Relaxed structures from a DFT study of interstitial Ni in GeO2 (P3121)

They can include metastable forms and reference structures, such as a clean host or a free molecule. Learned potentials proposed many of the starting structures, and made any amorphous part.

A periodic cell (Ge54NiO108, charge +2, atomic moments summing to 1.9 μB), relaxed in r2SCAN:
163
Lattice="7.4813 -4.3193 -11.3487 0 8.6387 -11.3487 7.4813 4.3193 11.3487" pbc="T T T"
O 8.004 5.939 -18.416
O 8.016 2.574 -17.543
Ge 6.37 2.328 -16.998
O 5.715 3.9 -16.568
O 6.189 1.301 -15.582
O 3.672 5.607 -15.613
O 8.652 5.649 -15.61
Ge 7.25 -0.021 -15.091
Ge 4.743 4.295 -15.139
Ge 9.709 4.337 -15.109
O 6.166 7.279 -14.652
O 8.653 3.011 -14.626
O 11.13 7.348 -14.615
O 8.298 0.359 -13.718
O 5.775 4.645 -13.75
O 10.711 4.704 -13.695
Ge 6.388 6.22 -13.261
Ge 8.865 1.951 -13.235
Ge 11.357 6.274 -13.24
O 5.657 1.628 -12.779
O 3.139 5.981 -12.783
O 8.072 6.005 -12.775
O 8.095 2.581 -11.772
O 5.605 6.892 -11.826
O 10.564 6.871 -11.771
Ge 8.856 6.702 -11.366
Ge 6.401 2.316 -11.326
Ge 3.927 6.665 -11.35
O 8.205 -0.428 -10.855
O 3.284 8.228 -10.864
O 5.766 3.884 -10.849
O 13.308 8.206 -10.834
O 8.266 8.253 -10.808
O 10.935 3.941 -10.554
O 8.686 -3.044 -9.957
O 11.138 1.285 -9.969
O 3.691 5.587 -9.971
O 8.618 5.595 -9.982
O 6.162 1.25 -9.939
Ge 7.175 -0.108 -9.46
Ge 4.731 4.258 -9.467
Ge 12.24 8.525 -9.471
Ge 2.265 8.601 -9.473
Ge 9.543 4.25 -9.406
Ge 7.198 8.615 -9.442
Ni 12.292 4.79 -9.3
O 6.138 -1.447 -8.979
O 3.671 2.94 -8.982
O 11.394 6.994 -9.029
O 1.222 7.261 -8.981
O 6.159 7.269 -8.98
O 8.577 2.898 -8.933
O 5.736 4.641 -8.061
O 10.712 4.682 -8.065
O 3.247 8.967 -8.05
O 8.184 0.256 -8.046
O 0.923 4.646 -8.04
O 13.148 8.907 -8.015
O 8.184 8.96 -8.015
Ge 6.329 -2.474 -7.552
Ge 3.85 1.886 -7.575
Ge 6.335 6.219 -7.574
Ge 8.78 1.816 -7.52
Ge 1.462 6.262 -7.55
Ge 11.229 6.291 -7.38
O 5.521 1.669 -7.072
O 10.48 1.69 -7.082
O 8.025 6.007 -7.073
O 12.908 5.909 -6.991
O 3.121 6.048 -7.048
O 5.52 -1.759 -6.161
O 10.486 -1.709 -6.169
O 3.028 2.601 -6.185
O 12.919 2.709 -6.187
O 7.992 2.576 -6.145
O 5.587 6.923 -6.133
O 10.386 7.091 -6.112
Ge 3.846 -1.965 -5.666
Ge 8.812 -1.954 -5.682
Ge 1.355 2.398 -5.7
Ge 6.311 2.366 -5.655
Ge 11.258 2.413 -5.667
Ge 3.912 6.73 -5.623
Ge 8.703 6.748 -5.619
O 3.248 -0.379 -5.201
O 8.186 -0.379 -5.207
O 5.717 3.95 -5.17
O 0.732 3.959 -5.182
O 10.604 3.995 -5.24
O 3.256 8.293 -5.153
O 8.108 8.328 -5.165
O 1.152 1.306 -4.328
O 6.131 1.31 -4.254
O 11.121 1.385 -4.242
O 3.683 5.664 -4.239
O 8.606 5.68 -4.225
O 6.111 10.05 -4.217
Ge 2.232 0.013 -3.814
Ge 7.192 -0.015 -3.789
Ge 12.166 0.043 -3.776
Ge 4.715 4.321 -3.762
Ge 9.659 4.336 -3.776
Ge 7.143 8.709 -3.732
O 3.669 2.994 -3.283
O 8.643 2.99 -3.286
O 13.679 2.977 -3.26
O 11.216 7.255 -3.308
O 8.697 11.617 -3.323
O 6.129 7.359 -3.232
O 8.212 0.348 -2.393
O 13.203 0.344 -2.379
O 3.227 0.366 -2.399
O 10.754 4.635 -2.423
O 5.715 4.704 -2.355
O 8.219 9.02 -2.369
Ge 3.876 1.921 -1.895
Ge 8.851 1.912 -1.9
Ge 13.857 1.901 -1.872
Ge 11.468 6.17 -1.942
Ge 6.386 6.255 -1.88
Ge 8.963 10.557 -1.946
O 8.071 5.972 -1.454
O 0.571 1.649 -1.408
O 10.52 1.631 -1.412
O 5.551 1.683 -1.414
O 3.087 6.159 -1.426
O 5.546 10.286 -1.385
O 13.019 2.535 -0.452
O 3.062 2.609 -0.483
O 8.046 2.6 -0.484
O 10.652 6.804 -0.508
O 8.152 11.244 -0.518
O 5.607 6.931 -0.423
Ge 8.981 6.55 -0.064
Ge 6.48 11.027 -0.098
Ge 1.391 2.341 -0.003
Ge 11.341 2.271 0.012
Ge 6.37 2.358 -0.005
Ge 3.924 6.675 0.014
O 8.422 8.159 0.429
O 10.728 3.831 0.533
O 5.739 3.927 0.496
O 6.409 9.85 1.289
O 11.127 1.138 1.369
O 6.163 1.299 1.394
O 8.674 5.56 1.361
Ge 9.698 4.227 1.909
Ge 4.703 4.27 1.876
Ge 7.542 8.555 1.859
O 8.631 2.922 2.401
O 3.663 2.961 2.39
O 6.145 7.557 2.446
O 5.705 4.769 3.245
O 10.684 4.636 3.312
Ge 3.843 1.906 3.8
Ge 8.805 1.897 3.83
Ge 6.282 6.319 3.799
O 7.972 6.128 4.211
O 5.523 1.717 4.29
O 10.482 1.652 4.3
O 7.994 2.645 5.209
Ge 6.316 2.431 5.696
O 5.658 4.005 6.14

A periodic cell (Ge24NiO48), relaxed in r2SCAN with forces of up to 0.12 eV/Å left:
73
Lattice="-4.9875 -8.6387 0 -9.9751 0 0 0 0 -11.3487" pbc="T T T"
Ge -13.608 -6.295 -11.326
Ge -11.067 -1.998 -11.326
Ge -6.065 -1.868 -11.327
O -4.208 -4.705 -10.854
O -8.803 -4.441 -10.848
O -1.741 -0.443 -10.815
O -6.634 -0.285 -10.717
Ni -10.531 -6.841 -10.58
O -8.736 -7.274 -10.039
O -11.22 -3.173 -10.032
O -13.83 -7.37 -9.942
O -6.237 -2.946 -9.946
Ge -10.154 -4.539 -9.611
Ge -5.241 -4.312 -9.466
Ge -2.777 -0.012 -9.465
Ge -7.807 -0.045 -9.378
O -6.289 -5.638 -8.988
O -8.81 -1.429 -9.006
O -3.849 -1.311 -8.957
O -11.437 -5.628 -8.838
O -6.774 -8.238 -8.064
O -9.274 -4.09 -8.102
O -11.837 -8.284 -7.951
O -4.259 -3.955 -8.046
Ge -6.13 -6.677 -7.572
Ge -8.645 -2.53 -7.619
Ge -3.657 -2.378 -7.552
Ge -11.196 -6.706 -7.461
O -9.493 -6.946 -7.084
O -6.96 -2.662 -7.098
O -1.977 -2.602 -7.094
O -4.468 -6.915 -7.033
O -6.978 -5.977 -6.191
O -9.424 -1.787 -6.213
O -4.497 -1.693 -6.161
O -11.955 -6.027 -6.025
Ge -8.644 -6.248 -5.698
Ge -6.182 -1.92 -5.695
Ge -1.121 -1.941 -5.701
Ge -3.679 -6.222 -5.609
O -9.276 -4.697 -5.158
O -4.285 -4.635 -5.159
O -1.723 -0.355 -5.232
O -6.77 -0.335 -5.196
O -8.812 -7.36 -4.343
O -11.3 -2.964 -4.274
O -6.363 -2.955 -4.267
O -13.811 -7.284 -4.208
Ge -12.706 -8.584 -3.757
Ge -7.718 -8.633 -3.825
Ge -10.262 -4.285 -3.751
Ge -5.298 -4.258 -3.76
O -6.291 -5.636 -3.296
O -8.763 -1.272 -3.279
O -3.77 -1.317 -3.308
O -11.342 -5.557 -3.178
O -6.662 -8.293 -2.448
O -11.627 -8.25 -2.385
O -9.227 -3.883 -2.373
O -4.309 -3.894 -2.345
Ge -10.933 -6.705 -1.895
Ge -6.036 -6.733 -1.935
Ge -8.59 -2.323 -1.874
Ge -3.593 -2.35 -1.89
O -9.156 -6.693 -1.744
O -4.345 -6.938 -1.451
O -1.931 -2.637 -1.404
O -6.909 -2.515 -1.383
O -6.797 -6.107 -0.473
O -9.429 -1.607 -0.499
O -4.406 -1.603 -0.499
O -11.863 -6.13 -0.411
Ge -8.536 -6.089 -0.144

A periodic cell (Ge24NiO48, charge -1, atomic moments summing to 1 μB), relaxed in r2SCAN with forces of up to 0.29 eV/Å left:
73
Lattice="-4.9875 -8.6387 0 -9.9751 0 0 0 0 -11.3487" pbc="T T T"
Ge -3.673 -6.19 -11.299
Ge -6.192 -1.963 -11.325
Ge -1.268 -1.742 -11.249
O -9.14 -4.534 -10.925
O -6.815 -0.362 -10.925
O -4.302 -4.638 -10.765
O -1.967 -0.224 -10.741
O -8.976 -7.299 -9.977
O -13.707 -7.215 -9.858
O -6.357 -2.975 -9.882
O -11.314 -2.875 -9.883
Ge -12.694 -8.591 -9.47
Ge -10.196 -4.173 -9.547
Ge -5.325 -4.314 -9.349
O -11.027 -5.69 -9.229
Ge -7.737 -8.501 -9.126
O -3.734 -1.341 -8.926
O -8.723 -1.242 -8.872
O -6.28 -5.684 -8.822
Ge -10.124 -6.966 -8.354
O -6.239 -8.357 -8.164
O -11.451 -8.213 -8.242
O -9.187 -3.902 -8.116
O -4.339 -3.891 -7.955
O -8.616 -7.624 -7.647
Ge -8.592 -2.361 -7.512
Ge -3.723 -2.324 -7.464
Ge -5.958 -6.77 -7.41
O -6.935 -2.57 -6.978
O -2.059 -2.638 -6.973
O -4.329 -6.852 -6.786
Ni -12.185 -7.088 -6.668
O -10.359 -6.278 -6.66
O -7.006 -6.117 -6.132
O -9.464 -1.74 -6.12
O -4.553 -1.559 -6.086
Ge -8.748 -6.332 -5.823
Ge -1.16 -1.96 -5.624
Ge -6.22 -1.802 -5.547
Ge -3.478 -5.931 -5.303
O -7.037 -0.249 -5.199
O -4.582 -4.524 -5.075
O -1.743 -0.376 -5.144
O -8.982 -4.706 -5.033
O -8.957 -7.438 -4.432
O -11.283 -3.057 -4.258
O -6.456 -2.749 -4.071
O -14.034 -7.132 -3.98
Ge -7.823 -8.619 -3.815
Ge -10.163 -4.346 -3.798
Ge -12.99 -8.515 -3.712
Ge -5.5 -4.173 -3.635
O -11.275 -5.658 -3.361
O -3.821 -1.349 -3.29
O -8.958 -1.273 -3.206
O -6.524 -5.501 -3.104
O -11.81 -8.262 -2.399
O -6.861 -8.211 -2.384
O -9.372 -3.907 -2.277
O -4.387 -3.904 -2.269
Ge -11.186 -6.686 -1.935
Ge -6.192 -6.68 -1.838
Ge -8.761 -2.329 -1.801
Ge -3.681 -2.347 -1.845
O -9.508 -6.892 -1.421
O -4.552 -6.966 -1.267
O -7.089 -2.649 -1.324
O -2.02 -2.523 -1.302
O -12.018 -5.93 -0.568
O -4.543 -1.65 -0.475
O -6.995 -6.077 -0.377
O -9.55 -1.581 -0.4
Ge -8.703 -6.183 -0.029

A periodic cell (Ge24NiO48, charge +3, atomic moments summing to 1 μB), relaxed in r2SCAN with forces of up to 0.18 eV/Å left:
73
Lattice="-4.9875 -8.6387 0 -9.9751 0 0 0 0 -11.3487" pbc="T T T"
Ge -13.641 -6.492 -11.325
Ge -8.605 -6.219 -11.296
Ge -5.884 -2.131 -11.307
O -4.285 -4.87 -10.761
O -9.227 -4.662 -10.765
O -6.489 -0.533 -10.837
O -1.7 -0.385 -10.827
O -11.5 -3.199 -10.26
O -13.64 -7.549 -9.977
O -8.831 -7.392 -10.002
O -6.35 -3.132 -9.923
Ge -10.368 -4.393 -9.457
Ge -7.588 -0.238 -9.475
Ge -2.808 -0.059 -9.459
Ge -5.36 -4.432 -9.325
O -11.405 -5.753 -9.066
O -6.32 -5.839 -8.985
O -8.774 -1.462 -9.016
O -3.826 -1.433 -9.033
O -11.695 -8.397 -8.027
O -6.854 -8.379 -7.998
O -4.262 -4.016 -8.03
O -9.549 -3.898 -7.988
Ge -11.192 -6.762 -7.61
Ge -6.214 -6.815 -7.498
Ge -8.732 -2.405 -7.521
Ge -3.756 -2.393 -7.548
O -9.491 -6.83 -7.155
O -4.532 -7.03 -7.057
O -7.083 -2.656 -6.972
O -2.095 -2.613 -6.973
O -11.995 -6.029 -6.224
O -7.029 -5.947 -6.189
O -4.58 -1.633 -6.201
O -9.547 -1.635 -6.137
Ge -8.732 -6.075 -5.768
Ge -3.693 -6.233 -5.727
Ge -1.265 -1.699 -5.743
Ge -6.235 -1.858 -5.636
O -4.345 -4.64 -5.324
O -9.329 -4.466 -5.288
O -1.793 -0.117 -5.229
O -6.773 -0.263 -5.12
O -8.928 -7.054 -4.289
O -13.838 -7.176 -4.24
O -6.292 -2.902 -4.206
O -11.38 -2.767 -4.145
Ge -7.832 -8.343 -3.861
Ge -5.253 -4.272 -3.861
Ge -10.151 -4.153 -3.784
Ge -12.769 -8.473 -3.735
O -3.72 -1.196 -3.427
O -11.329 -5.347 -3.278
O -6.288 -5.52 -3.217
O -8.729 -1.228 -3.221
Ge -2.818 -2.579 -2.914
O -3.922 -3.923 -2.67
O -6.862 -8.154 -2.405
O -9.154 -3.828 -2.39
O -11.845 -7.991 -2.295
Ge -6.158 -6.636 -1.869
Ge -11.142 -6.439 -1.91
Ge -8.397 -2.314 -1.881
O -4.504 -7.026 -1.4
O -9.518 -6.756 -1.366
O -1.868 -2.757 -1.394
O -6.739 -2.638 -1.419
O -12.164 -5.632 -0.595
O -9.29 -1.667 -0.47
O -6.936 -5.971 -0.437
O -4.141 -2.276 -0.364
Ni -3.068 -3.778 -0.306
Ge -10.946 -1.866 -0.009

A periodic cell (Ge24NiO48, charge +3, net moment 1 μB), relaxed in HSE06:
73
Lattice="-4.9875 -8.6387 0 -9.9751 0 0 0 0 -11.3487" pbc="T T T"
Ge -8.66 -6.19 -11.3
Ge -1.147 -1.974 -11.26
Ge -6.306 -1.864 -11.304
O -4.119 -4.582 -11.003
O -2.125 -0.482 -10.981
O -9.366 -4.674 -10.883
O -6.754 -0.288 -10.803
O -6.257 -2.979 -9.97
O -13.663 -7.189 -9.917
O -8.719 -7.194 -9.883
O -11.248 -2.945 -9.858
Ge -12.678 -8.533 -9.356
Ge -7.769 -8.54 -9.373
Ge -10.196 -4.276 -9.384
Ge -5.176 -4.196 -9.422
O -6.019 -5.642 -9.078
O -11.229 -5.57 -8.897
O -8.67 -1.254 -8.922
O -3.763 -1.196 -8.802
O -6.5 -8.211 -8.256
O -4.079 -3.841 -8.16
O -9.092 -3.873 -8.118
O -11.627 -8.185 -8.039
Ge -5.914 -6.679 -7.655
Ge -11.009 -6.642 -7.534
Ge -8.499 -2.337 -7.549
Ge -3.521 -2.325 -7.483
O -9.331 -6.856 -7.143
O -4.298 -6.936 -7.095
O -1.869 -2.59 -7.051
O -6.852 -2.604 -7.048
O -6.811 -6.012 -6.321
O -9.353 -1.73 -6.161
O -11.821 -6.037 -6.122
O -4.362 -1.804 -6.05
Ge -8.459 -6.184 -5.801
Ge -13.472 -6.321 -5.667
Ge -10.977 -2.041 -5.645
Ge -6.042 -2.021 -5.619
O -4.172 -4.795 -5.162
O -9.058 -4.678 -5.185
O -6.632 -0.481 -5.089
O -1.646 -0.496 -5.122
O -8.649 -7.269 -4.439
O -13.668 -7.379 -4.297
O -11.18 -3.121 -4.299
O -6.175 -3.09 -4.232
Ge -7.758 -8.634 -3.948
Ge -5.223 -4.472 -3.835
Ge -10.12 -4.414 -3.828
Ge -7.704 -0.079 -3.787
O -6.254 -5.803 -3.351
O -11.027 -5.813 -3.335
O -8.777 -1.361 -3.301
O -3.85 -1.02 -2.975
O -4.243 -4.27 -2.371
O -9.263 -3.974 -2.365
O -11.767 -8.332 -2.341
O -6.958 -8.257 -2.325
Ge -11.047 -6.818 -1.934
Ge -6.191 -6.689 -1.87
Ge -8.693 -2.402 -1.922
O -4.605 -7.047 -1.268
O -7.086 -2.613 -1.289
Ni -3.272 -0.583 -1.298
O -9.47 -7.198 -1.189
O -2.243 -2.584 -1.191
Ge -3.795 -3.379 -1.014
O -11.989 -5.977 -0.693
O -7.053 -5.947 -0.565
O -9.6 -1.645 -0.607
O -4.589 -1.861 -0.521
Ge -13.55 -6.36 -0.067

A periodic cell (Ge24NiO48, charge +2, net moment 2 μB), relaxed in HSE06:
73
Lattice="-4.9875 -8.6387 0 -9.9751 0 0 0 0 -11.3487" pbc="T T T"
Ge -3.703 -6.342 -11.339
Ge -11.083 -2.012 -11.343
Ge -6.05 -1.934 -11.332
O -9.149 -4.767 -10.816
O -4.219 -4.786 -10.811
O -1.694 -0.474 -10.781
O -6.612 -0.361 -10.65
Ni -10.649 -7.241 -10.612
O -8.678 -7.372 -10.061
O -13.806 -7.433 -9.987
O -11.252 -3.149 -10.014
O -6.255 -3.032 -10.009
Ge -5.239 -4.335 -9.458
Ge -10.167 -4.362 -9.448
Ge -7.854 -0.089 -9.364
Ge -2.69 -0.075 -9.425
O -11.031 -5.891 -9.069
O -6.29 -5.639 -8.985
O -8.794 -1.457 -8.948
O -3.804 -1.3 -8.935
O -6.745 -8.22 -8.061
O -4.252 -3.919 -8.092
O -11.82 -8.257 -8.036
O -9.29 -3.996 -8.011
Ge -6.162 -6.659 -7.563
Ge -3.665 -2.374 -7.551
Ge -11.135 -6.758 -7.485
Ge -8.653 -2.452 -7.499
O -4.515 -6.866 -7.055
O -2.012 -2.578 -7.06
O -9.514 -7.003 -6.953
O -7.001 -2.644 -7.035
O -12.014 -5.912 -6.273
O -7.029 -5.994 -6.216
O -9.501 -1.706 -6.187
O -4.52 -1.699 -6.201
Ge -3.669 -6.179 -5.699
Ge -6.156 -1.935 -5.679
Ge -1.179 -1.907 -5.684
Ge -8.639 -6.253 -5.633
O -9.269 -4.701 -5.17
O -4.232 -4.625 -5.181
O -6.791 -0.38 -5.225
O -1.801 -0.362 -5.19
O -13.717 -7.239 -4.314
O -6.287 -2.954 -4.273
O -11.251 -2.936 -4.278
O -8.752 -7.261 -4.21
Ge -12.733 -8.59 -3.839
Ge -7.749 -8.625 -3.791
Ge -10.186 -4.204 -3.783
Ge -5.224 -4.241 -3.801
O -6.2 -5.62 -3.368
O -3.771 -1.287 -3.255
O -11.229 -5.487 -3.2
O -8.779 -1.208 -3.241
O -11.662 -8.191 -2.505
O -6.746 -8.218 -2.415
O -4.276 -3.876 -2.382
O -9.154 -3.849 -2.424
Ge -11.097 -6.661 -1.978
Ge -6.012 -6.704 -2.042
Ge -3.605 -2.35 -1.889
Ge -8.586 -2.291 -1.893
O -4.399 -6.957 -1.449
O -1.967 -2.625 -1.375
O -6.936 -2.446 -1.373
O -9.595 -7.005 -1.085
O -6.816 -5.975 -0.639
O -9.436 -1.74 -0.473
O -4.421 -1.665 -0.49
O -11.953 -6.271 -0.435
Ge -8.375 -6.203 -0.034

A periodic cell (Ge24NiO48, charge +1, net moment 1 μB), relaxed in HSE06:
73
Lattice="-4.9875 -8.6387 0 -9.9751 0 0 0 0 -11.3487" pbc="T T T"
Ge -6.08 -1.986 -11.341
O -4.21 -4.778 -10.81
O -9.076 -4.679 -10.784
O -6.683 -0.432 -10.75
O -1.732 -0.443 -10.833
Ni -10.791 -7.223 -10.405
O -8.753 -7.387 -10.057
O -13.852 -7.436 -10.023
O -11.212 -3.062 -9.998
O -6.23 -3.04 -9.974
Ge -2.721 -0.046 -9.466
Ge -10.124 -4.286 -9.443
Ge -5.217 -4.346 -9.443
Ge -7.802 -0.032 -9.421
O -11.052 -5.734 -9.02
O -6.271 -5.629 -8.941
O -8.745 -1.392 -8.941
O -3.773 -1.321 -8.947
O -6.765 -8.221 -8.087
O -4.214 -3.93 -8.083
O -11.837 -8.195 -8.028
O -9.246 -3.916 -8.002
Ge -6.154 -6.683 -7.557
Ge -3.617 -2.382 -7.563
Ge -11.131 -6.686 -7.51
Ge -8.595 -2.377 -7.507
O -4.508 -6.904 -7.051
O -1.963 -2.583 -7.072
O -9.505 -6.953 -6.994
O -6.949 -2.601 -7.027
O -7.009 -6.03 -6.191
O -12.016 -5.91 -6.25
O -9.459 -1.676 -6.175
O -4.454 -1.723 -6.188
Ge -3.665 -6.222 -5.689
Ge -6.093 -1.938 -5.659
Ge -1.136 -1.915 -5.691
Ge -8.636 -6.27 -5.639
O -4.287 -4.696 -5.16
O -6.715 -0.385 -5.189
O -1.778 -0.381 -5.191
O -9.273 -4.736 -5.138
O -13.705 -7.295 -4.321
O -8.777 -7.334 -4.27
O -11.245 -2.954 -4.299
O -6.262 -2.97 -4.269
Ge -12.695 -8.614 -3.82
Ge -10.234 -4.256 -3.77
Ge -5.254 -4.293 -3.768
Ge -2.756 -0.011 -3.8
O -6.287 -5.605 -3.284
O -8.728 -1.264 -3.269
O -3.76 -1.323 -3.271
O -11.317 -5.506 -3.21
O -11.669 -8.202 -2.464
O -6.741 -8.24 -2.432
O -9.224 -3.866 -2.407
O -4.263 -3.91 -2.386
Ge -6.111 -6.703 -1.951
Ge -11.087 -6.661 -1.949
Ge -3.61 -2.377 -1.895
Ge -8.591 -2.331 -1.902
O -4.454 -6.909 -1.456
O -9.428 -6.805 -1.431
O -6.954 -2.572 -1.371
O -1.971 -2.635 -1.375
O -6.89 -6.08 -0.518
O -9.445 -1.701 -0.518
O -4.451 -1.71 -0.512
O -11.951 -6.252 -0.44
Ge -3.694 -6.332 -0.016
Ge -8.539 -6.217 -0.038
Ge -11.083 -1.974 -0.016

A periodic cell (Ge24NiO48), relaxed in HSE06 with forces of up to 0.31 eV/Å left:
73
Lattice="-4.9875 -8.6387 0 -9.9751 0 0 0 0 -11.3487" pbc="T T T"
Ge -3.624 -6.184 -11.312
O -6.779 -0.367 -10.858
O -1.593 -0.309 -10.933
O -9.224 -4.691 -10.847
O -4.211 -4.64 -10.786
O -13.744 -7.267 -9.952
O -8.717 -7.297 -10
O -11.22 -2.977 -9.995
O -6.282 -2.946 -9.988
Ge -7.642 -8.605 -9.591
Ge -12.75 -8.608 -9.48
Ge -10.202 -4.269 -9.472
Ge -5.194 -4.175 -9.411
O -3.533 -1.418 -9.299
O -11.184 -5.602 -8.929
O -6.205 -5.518 -8.941
O -8.77 -1.272 -8.936
O -6.723 -8.162 -8.167
O -11.758 -8.194 -8.102
O -9.222 -3.886 -8.087
O -4.282 -3.671 -8.039
Ge -11.16 -6.663 -7.569
Ge -6.103 -6.637 -7.626
Ge -8.633 -2.337 -7.563
Ge -3.638 -2.067 -7.622
O -2.003 -2.532 -7.091
O -4.485 -6.889 -7.05
O -7.004 -2.598 -7.023
O -9.531 -7.068 -6.939
Ni -4.455 -0.311 -6.487
O -6.996 -6.005 -6.258
O -11.984 -6.017 -6.185
O -9.475 -1.704 -6.18
O -4.51 -1.973 -5.832
Ge -3.659 -6.244 -5.66
Ge -1.161 -1.937 -5.707
Ge -8.58 -6.255 -5.642
Ge -6.241 -2.061 -5.56
O -9.291 -4.745 -5.205
O -4.296 -4.73 -5.122
O -6.779 -0.461 -5.096
O -1.724 -0.388 -5.138
O -13.769 -7.321 -4.301
O -8.7 -7.308 -4.264
O -11.267 -3.005 -4.328
O -6.458 -3.147 -4.219
Ge -10.255 -4.308 -3.807
Ge -12.762 -8.617 -3.748
Ge -7.677 -8.633 -3.747
Ge -5.283 -4.342 -3.743
O -11.263 -5.617 -3.276
O -6.262 -5.681 -3.247
O -8.791 -1.289 -3.249
O -3.758 -1.251 -3.227
O -9.228 -3.92 -2.455
O -6.675 -8.251 -2.381
O -11.765 -8.189 -2.387
O -4.27 -3.879 -2.406
Ge -11.133 -6.653 -1.878
Ge -6.099 -6.703 -1.852
Ge -8.605 -2.391 -1.913
Ge -3.64 -2.347 -1.883
O -9.487 -6.892 -1.377
O -6.965 -2.597 -1.393
O -2.001 -2.595 -1.366
O -4.454 -6.864 -1.336
O -4.513 -1.649 -0.556
O -11.959 -5.974 -0.503
O -6.977 -6.011 -0.523
O -9.437 -1.756 -0.531
Ge -8.621 -6.229 -0.019
Ge -6.14 -1.904 -0.021
Ge -1.111 -1.923 -0.027

A periodic cell (Ge24NiO48, charge -1, net moment 1 μB), relaxed in HSE06 with forces of up to 0.11 eV/Å left:
73
Lattice="-4.9875 -8.6387 0 -9.9751 0 0 0 0 -11.3487" pbc="T T T"
Ge -11.106 -1.966 -11.336
Ge -6.147 -1.904 -11.294
Ni -10.702 -7.084 -10.867
O -4.399 -4.732 -10.832
O -8.879 -4.557 -10.763
O -1.735 -0.443 -10.796
O -6.78 -0.362 -10.716
O -8.773 -7.373 -10.064
O -13.898 -7.339 -9.975
O -11.186 -3.078 -9.997
O -6.272 -2.923 -9.891
Ge -7.739 -8.616 -9.465
Ge -10.059 -4.317 -9.525
Ge -12.875 -8.604 -9.397
Ge -5.307 -4.298 -9.428
O -11.061 -5.716 -9.091
O -8.815 -1.322 -8.865
O -3.733 -1.316 -8.921
O -6.341 -5.554 -8.837
O -6.738 -8.207 -8.087
O -11.829 -8.147 -8.075
O -4.24 -3.918 -8.094
O -9.281 -3.923 -8.009
Ge -11.11 -6.637 -7.593
Ge -3.603 -2.392 -7.562
Ge -6.138 -6.68 -7.531
Ge -8.62 -2.404 -7.502
O -9.483 -6.888 -7.074
O -4.488 -6.898 -7.024
O -1.972 -2.657 -7.033
O -6.965 -2.62 -7.031
O -11.983 -5.903 -6.282
O -4.467 -1.749 -6.193
O -6.987 -6.085 -6.133
O -9.46 -1.783 -6.118
Ge -8.637 -6.322 -5.652
Ge -3.611 -6.227 -5.671
Ge -6.104 -1.96 -5.659
Ge -11.107 -2.049 -5.627
O -6.735 -0.411 -5.214
O -9.206 -4.801 -5.057
O -4.267 -4.717 -5.121
O -1.749 -0.51 -5.14
O -8.851 -7.561 -4.471
O -13.63 -7.291 -4.308
O -11.263 -3.129 -4.282
O -6.259 -3.008 -4.278
Ge -12.585 -8.573 -3.763
Ge -2.761 -0.065 -3.789
Ge -10.22 -4.401 -3.682
Ge -5.272 -4.341 -3.74
O -6.315 -5.634 -3.264
O -8.684 -1.207 -3.257
O -3.773 -1.372 -3.246
O -11.215 -5.684 -3.122
O -11.495 -8.283 -2.46
O -6.697 -8.298 -2.474
O -9.259 -3.793 -2.365
O -4.318 -3.919 -2.344
O -8.869 -6.575 -2.003
Ge -6.261 -6.716 -1.879
Ge -8.617 -2.268 -1.889
Ge -10.725 -6.802 -1.789
Ge -3.666 -2.391 -1.843
O -4.593 -6.962 -1.415
O -2.027 -2.623 -1.327
O -6.994 -2.532 -1.318
O -12.128 -6.051 -0.498
O -4.512 -1.676 -0.485
O -9.486 -1.634 -0.518
O -6.919 -6.115 -0.389
Ge -8.693 -6.178 -0.226
Ge -3.783 -6.271 -0.048

A periodic cell (Ge24NiO48, charge +4, net moment 2 μB), relaxed in HSE06 with forces of up to 0.20 eV/Å left:
73
Lattice="-4.9875 -8.6387 0 -9.9751 0 0 0 0 -11.3487" pbc="T T T"
Ge -6.037 -2.064 -11.298
Ge -11.079 -1.931 -11.268
Ge -8.732 -6.266 -11.227
O -9.341 -4.721 -10.792
O -4.3 -4.484 -10.781
O -6.526 -0.408 -10.808
O -1.786 -0.391 -10.842
O -13.038 -7.281 -10.535
O -8.806 -7.362 -9.903
O -11.277 -2.969 -9.893
O -6.308 -2.955 -9.844
Ge -12.597 -8.608 -9.395
Ge -10.231 -4.241 -9.355
Ge -2.756 -0.034 -9.43
Ge -5.298 -4.282 -9.307
O -6.257 -5.662 -8.905
O -11.188 -5.601 -8.857
O -3.788 -1.335 -8.927
O -8.709 -1.197 -8.939
O -6.742 -8.26 -8.063
O -11.674 -8.191 -8.018
O -4.248 -3.927 -7.991
O -9.185 -3.809 -8.039
Ge -6.127 -6.739 -7.521
Ge -11.084 -6.642 -7.481
Ge -3.607 -2.369 -7.538
Ge -8.583 -2.265 -7.525
O -1.952 -2.61 -7.062
O -4.463 -6.909 -7.048
O -6.962 -2.558 -6.972
O -9.468 -6.957 -6.889
O -9.46 -1.571 -6.18
O -6.935 -6.165 -6.056
O -11.944 -6.052 -6.098
O -4.419 -1.733 -6.127
Ge -1.131 -1.879 -5.733
Ge -13.595 -6.311 -5.648
Ge -8.599 -6.177 -5.642
Ge -6.055 -1.964 -5.615
O -1.886 -0.367 -5.206
O -9.066 -4.626 -5.087
O -4.181 -4.775 -5.029
O -6.631 -0.419 -5.038
O -13.76 -7.384 -4.271
O -11.204 -2.881 -4.29
O -6.179 -3.002 -4.19
O -8.944 -7.372 -4.029
Ge -5.313 -4.425 -3.793
Ge -10.145 -4.142 -3.795
Ge -2.799 -0.199 -3.777
Ge -7.767 -0.06 -3.783
O -11.051 -5.603 -3.38
O -6.401 -5.669 -3.296
O -3.819 -1.5 -3.254
O -8.74 -1.302 -3.121
Ge -10.285 -7.029 -2.81
O -11.617 -8.138 -2.463
O -6.904 -8.344 -2.373
O -9.216 -3.91 -2.351
O -4.233 -4.108 -2.199
Ge -6.346 -6.771 -1.947
Ge -8.592 -2.401 -1.772
Ge -3.546 -2.415 -1.801
O -4.687 -6.813 -1.399
O -1.927 -2.68 -1.308
O -6.929 -2.636 -1.308
O -9.873 -7.063 -1.084
O -12.16 -5.758 -0.88
Ge -3.982 -5.362 -0.835
O -7.225 -6.018 -0.667
O -4.43 -1.742 -0.491
Ni -11.79 -7.483 -0.421
O -9.428 -1.708 -0.419
